Q: What does PET-OMat-S (machine-learned potential) give for IrNi₃Ge₂Si₂ (Pm, #6) (remark: without LO-TO splitting)?
A: The highest zone-center phonon frequency is 404 cm⁻¹.

Q: What does PET-OMAD-S+D3(BJ) (machine-learned potential) give for wurtzite InSb (P63mc) (+2.4% biaxial strain in the (11-20) plane) (remark: without LO-TO splitting)?
A: The highest zone-center phonon frequency is 175 cm⁻¹.
Experimentally, unstrained InSb (zinc blende, F-43m) has a highest zone-centre phonon of 180 cm⁻¹ (Raman spectroscopy).

Task: estimate the DFT (PBEsol) result for cubic perovskite RbZnF3 (Pm-3m) (+2% biaxial strain in the (110) plane) (remark: without LO-TO splitting).
Answer: highest zone-center phonon frequency 371 cm⁻¹

Task: estimate the DFT (r2SCAN) result for BeCo (Pm3̄m, #221) (remark: without LO-TO splitting).
Answer: highest zone-center phonon frequency 548 cm⁻¹

Task: estimate the LDA+U result for Cu₂InAlS₄ (P3̄m1, #164) (remark: without LO-TO splitting).
Answer: highest zone-center phonon frequency 466 cm⁻¹

Task: estimate the DFT (LDA) result for TiHf₂Si₆ (C222, #21) (remark: without LO-TO splitting).
Answer: highest zone-center phonon frequency 383 cm⁻¹

Task: estimate the DFT (LDA) result for B₂NSb (P6̄m2, #187) (remark: without LO-TO splitting).
Answer: highest zone-center phonon frequency 1099 cm⁻¹

Task: estimate the DFT (LDA) result for MoHfS₄ (P6̄m2, #187) (remark: without LO-TO splitting).
Answer: highest zone-center phonon frequency 434 cm⁻¹

Task: estimate the PET-OMat-S (machine-learned potential) result for ScGaNb₂O₈ (C222, #21) (remark: without LO-TO splitting).
Answer: highest zone-center phonon frequency 882 cm⁻¹

Task: estimate the MACE-MPA-0 (machine-learned potential) result for K₂Ag₈Te₃Se₃ (Pmm2, #25) (remark: without LO-TO splitting).
Answer: highest zone-center phonon frequency 139 cm⁻¹

Q: What does PET-OMat-S (machine-learned potential) give for C15 MgCu₂ (remark: without LO-TO splitting)?
A: The highest zone-center phonon frequency is 305 cm⁻¹.

Task: estimate the MACE-MPA-0 (machine-learned potential) result for CdInS₂Cl (P2/m, #10) (remark: without LO-TO splitting).
Answer: highest zone-center phonon frequency 328 cm⁻¹

Task: estimate the PET-MAD-S 1.6 (machine-learned potential) result for WMo₂N₃ (Cm, #8) (remark: without LO-TO splitting).
Answer: highest zone-center phonon frequency 613 cm⁻¹

Task: estimate the PET-MAD-S 1.6 (machine-learned potential) result for Al₆AsSb₅ (Cm, #8) (remark: without LO-TO splitting).
Answer: highest zone-center phonon frequency 344 cm⁻¹

Task: estimate the DFT (PBE) result for Li2CdSnPb2 (R3m) (remark: without LO-TO splitting).
Answer: highest zone-center phonon frequency 285 cm⁻¹

Q: What does PET-MAD-S 1.6 (machine-learned potential) give for Si5C3 (P-43m) (remark: without LO-TO splitting)?
A: The highest zone-center phonon frequency is 708 cm⁻¹.